Calculated properties

DFT (PBEsol) predicts that LaLuAl₂O₆ (space group P4/mmm) has an effective mass of electrons of 0.49 m₀. revPBE predicts that PtPd (space group I4₁/amd) (+1.2% shear strain between [001] and [110]) has a N(E) within ~0.2 eV of E_F of 2.037 states/eV per atom, an average v_F of 2.537 10⁵ m/s, an E_strain of 0.562 meV/atom and a σ_shear of 1.007 GPa. DFT-LDA predicts that SnSiO4 (space group C2) has a hole conductivity effective mass (directional harmonic mean) of 3.869 m₀. DFT (PBE) predicts that HfIr2NiSi4 (space group Pm) (-0.8% biaxial strain in the (010) plane) has a N(E) within ~0.2 eV of E_F of 0.506 states/eV per atom, an E_strain of 1.240 meV/atom and a half-trace of the in-plane stress tensor (compression negative) of -1.661 GPa. DFT (PBE) predicts that NbOTe (space group Pmn2₁) (at 20 GPa) has a N(E) within ~0.2 eV of E_F of 0.529 states/eV per atom. PET-OMat-S+D3(BJ) (machine-learned potential) predicts that K₂AgGaF₆ (space group Fm3̄m) has a lowest zone-center optical phonon frequency (negative if imaginary) of -85.06 cm^-1. DFT (PBEsol) gives ordered Mg₀.₇₅Zn₀.₂₅O (space group R3̄m) an average volume per atom of 9.6 Å^3/atom. DFT (PBEsol) predicts that Al2B3N5 (space group C2) (-1.5% biaxial strain in the (001) plane) has an a-axis lattice constant of 8.462 Å, a lattice parameter b of 3.897 Å, a lattice parameter c of 6.043 Å, a density of 3.522 g/cm^3, a ⟨d_NN⟩ of 1.630 Å and a distance from aluminum to the closest atom in its first coordination shell of 1.827 Å. MACE-MPA-0 (machine-learned potential) predicts that ordered Na₀.₇₅Li₀.₂₅Br (space group P4̄3m) has a polycrystalline shear modulus in the Voigt-Reuss-Hill approximation of 2.15 GPa, a VRH-averaged elastic modulus E of 6.16 GPa, a C11 of 15.73 GPa, a C12 of 14.41 GPa, a C44 of 4.49 GPa and a polycrystalline Poisson's ratio ν (Hill average) of 0.431. DFT (PBEsol) gives CsLiZnF₄ (space group P4/mmm) (at 2 GPa) a calculated min. direct gap of 5.254 eV. r2SCAN+D3(BJ) gives ordered W₀.₅Mo₀.₅SSe (space group Pm) (+3% biaxial strain in the (001) plane) an average volume per atom of 20.2 Å^3/atom. PET-MAD-S 1.6 (machine-learned potential) gives BaCuSF (space group P4/nmm) (on the lattice of BaCuSeF) (remark: without LO-TO splitting) a maximum zone-center phonon frequency (no LO-TO splitting) of 270 cm^-1. r2SCAN+rVV10 gives MgCdHgSe3 (space group P3m1) (remark: without LO-TO splitting) a maximum zone-center phonon frequency (no LO-TO splitting) of 287 cm^-1. DFT (PBE) gives WIrO₄ (space group Pmmm) (+0.5% uniaxial strain along [100]) a N(E) within ~0.4 eV of E_F of 0.479 states/eV per atom. SevenNet-l3i5 (machine-learned potential) gives Pb₂TiMnO₆ (space group P4/mmm) (remark: without LO-TO splitting) a maximum zone-center phonon frequency (no LO-TO splitting) of 647 cm^-1. DFT-LDA predicts that Sn₃Se₂O₄ (space group C2) has an effective mass of electrons of 0.25 m₀. DFT (PBEsol) gives ordered InGa₀.₅Al₀.₅S₃ (space group P6̄m2) a heat of formation of -0.65 eV/atom. rev-vdW-DF2 predicts that ordered W₀.₇₅Mo₀.₂₅Se₂ (space group Pmm2) (-1.6% uniaxial strain along [100]) has a hole conductivity effective mass (directional harmonic mean) of 0.979 m₀, an E_strain of 3.220 meV/atom and an applied uniaxial stress (σ > 0 for tension) of -3.089 GPa. LAK predicts that β-GeTe has a K_0 of 43 GPa. Experiment gives GeTe (rhombohedral, R3m) a bulk modulus of 38.7 GPa (ceramic, 300 K, derived from ultrasonic sound velocities). hybrid DFT (HSE06) gives TaVMoO8 (space group Cm) (+2% uniaxial strain along [001], other dimensions held) a calculated min. direct gap of 2.786 eV. hybrid DFT (HSE06) gives half-Heusler ZrCoAs a calculated bandgap energy of 1.88 eV. DFT (PBEsol) gives PtH₄ (space group I4₁md) (+2% biaxial strain in the (001) plane) an average volume per atom of 7.8 Å^3/atom. DFT (PBE) gives Hf₃Fe₂Ge₃ (space group Cmcm) a heat of formation of -0.55 eV/atom. PBE+D3 gives InGaO₃ (space group R3c) (+4.5% uniaxial strain along [0001], other dimensions held) an effective mass of electrons of 0.17 m₀. DFT (PBEsol) predicts that TiSiO₄ (space group P2) has a polycrystalline shear modulus in the Voigt-Reuss-Hill approximation of 18.71 GPa and a VRH-averaged elastic modulus E of 38.61 GPa. DFT (PBEsol) gives ordered AlAs₀.₇₅P₀.₂₅ (space group P4̄3m) (remark: without LO-TO splitting) a maximum zone-center phonon frequency (no LO-TO splitting) of 396 cm^-1. DFT (PBE) predicts that LiMg₂Ag (space group Fm3̄m) (+1.5% uniaxial strain along [111]) has an average volume per atom of 18.8 Å^3/atom. DFT (PBEsol) predicts that zinc-blende AlP (+2% biaxial strain in the (001) plane) has a static dielectric constant κ of 10.6. Experiment gives unstrained AlP (zincblende, F-43m) a static permittivity of 9.8. DFT (PBEsol) predicts that Hf₄In₂CN (space group P3̄m1) has a heat of formation of -0.98 eV/atom. DFT (PBEsol) gives IrRh₂Co₃ (space group Cm) a calculated bandgap energy of 0.00 eV. revPBE gives AgAuSc2O4 (space group P-6m2) (remark: doubtful: it includes the strain energy of another functional's geometry) a heat of formation of -2.17 eV/atom. PBE0 predicts that In5AlAs6 (space group Cm) has a calculated bandgap energy of 1.30 eV.